{"compound": "NaScOsH6", "space_group": "F-43m", "method": "PBEsol", "remark": "without LO-TO splitting", "highest Γ-point phonon frequency [cm⁻¹]": 1988}
{"compound": "ordered In0.4Al0.6P", "space_group": "I-4m2", "system": "at 1 GPa", "method": "LDA", "remark": "without LO-TO splitting", "highest Γ-point phonon frequency [cm⁻¹]": 455}
{"compound": "Ti2SnN (titanium tin nitride)", "space_group": "R-3m", "method": "PBEsol", "remark": "without LO-TO splitting", "highest Γ-point phonon frequency [cm⁻¹]": 609}
{"compound": "Ba2Zn2SiGe", "space_group": "P-6m2", "system": "on the lattice of Ba2Zn2SiSn", "method": "HSE06", "remark": "without LO-TO splitting", "highest Γ-point phonon frequency [cm⁻¹]": 216}
{"compound": "Mn2AlB2 MAB phase", "system": "+2% uniaxial strain along [100], other dimensions held", "method": "PET-OMat-S (machine-learned potential)", "remark": "without LO-TO splitting", "highest Γ-point phonon frequency [cm⁻¹]": 859}
{"compound": "PbGe8Si3", "space_group": "P3m1", "system": "+2.25% shear strain between [1-100] and [11-20]", "method": "PBEsol", "remark": "without LO-TO splitting", "highest Γ-point phonon frequency [cm⁻¹]": 378}
{"compound": "CuAl3N2S2", "space_group": "P-4m2", "method": "r2SCAN", "remark": "without LO-TO splitting", "highest Γ-point phonon frequency [cm⁻¹]": 676}
{"compound": "SrZn2P4", "space_group": "I4/mmm", "method": "PET-MAD-S 1.6 (machine-learned potential)", "remark": "without LO-TO splitting", "highest Γ-point phonon frequency [cm⁻¹]": 404}
{"compound": "MgGeP2", "space_group": "I-42d", "system": "+2.25% shear strain between [100] and [001]", "method": "HSE06", "remark": "without LO-TO splitting", "highest Γ-point phonon frequency [cm⁻¹]": 393}
{"compound": "Al3N2Sb", "space_group": "P3m1", "method": "PBEsol", "remark": "without LO-TO splitting", "highest Γ-point phonon frequency [cm⁻¹]": 775}
{"compound": "cubic perovskite KTaO3", "method": "PBEsol", "remark": "without LO-TO splitting", "highest Γ-point phonon frequency [cm⁻¹]": 536, "expt.": "highest zone-centre phonon = 546 cm⁻¹ (single crystal, 300 K, hyper-Raman scattering)"}
{"compound": "Pd5In2Cu", "space_group": "I4/mmm", "method": "SevenNet-0 (machine-learned potential)", "remark": "without LO-TO splitting", "highest Γ-point phonon frequency [cm⁻¹]": 192}